[B3LYP] CsPbI2Br [Pnma, #62]: computed Eg (direct) = 3.00 eV
[DFT (PBEsol)] cesium holmium zinc telluride (CsHoZnTe3) [Cmcm, #63] (remark: 4f levels left out): computed Eg (direct) = 1.25 eV [measured: band gap 2.12 eV (orthorhombic, approximate)]
[r2SCAN+D4] pyrite-type MnTe2 [Pa-3] (remark: in its own antiferromagnetic order): magnetic moment = 0.0 μB per atom
[revPBE+D3] Ce-In compound CeIn3 [Pm-3m, #221]: atomic volume = 25 Å3/atom [measured: volume 25.80 Å³/atom (diffraction)]